[r²SCAN] Hf2N (dihafnium nitride) (P42/mnm, #136), (101) facet: E_vac − EF = 3.29 eV
[r²SCAN+rVV10] Ba2As2Se5 (P21, #4): V/N = 29.1 A^3/atom [measured: volume = 29.21 Å³/atom (293 K, diffraction)]
[the RPA on formation and cohesion (on r²SCAN's orbitals)] YPt2Zn4 (P42/mnm, #136): RPA atomization energy per atom = 3.52 eV per atom, ACFDT-RPA formation energy = -0.684 eV per atom
[HSE06 fit to orders, Monte Carlo] Pr3CoO6 (Cmc21, #36), transition: Curie: TC (HSE06, energy mapping) = 11 K
[r²SCAN] Li5GaF8 (P4332, #212): formation energy from the elements = -3.11 eV per atom
[r²SCAN] Ba4P2O (Cmce, #64), (001) facet: surface energy σ = 0.51 J m⁻²
[r²SCAN] Hf3InN (Cmcm): theoretical density = 12.47 g/cm3, decomposition energy ΔEd (compound minus competing phases) = -32 meV per atom, energy of cohesion = 6.22 eV per atom, density of states at the Fermi energy = 0.41 per eV per atom
[AFQMC on cohesion (against r²SCAN)] Rb2Te (P63/mmc): auxiliary-field quantum Monte Carlo correction to the cohesive energy = 0.02 eV per atom
[r²SCAN+rVV10] (HI)(I2) (P21/c, #14), (310) facet: surface energy σ = 0.16 J m⁻²
[r²SCAN+rVV10] Sr3Pd4As4 (Pmmm, #47): compression modulus = 85 GPa
[r²SCAN+rVV10] In2TeS4 (I4/m): formation energy from the elements = -0.50 eV per atom
[PBEsol+DMFT at 600 K with a fixed double counting] Fe2MoAl (Fm-3m): magnetic-ion PDOS normalized to the total DOS at the poorer DMFT gap edge (0 when the gap is absent or determined by a wide band) = 0.00 %, site-averaged persistent magnetic moment μ_Fe in DMFT = 0.74 Bohr magnetons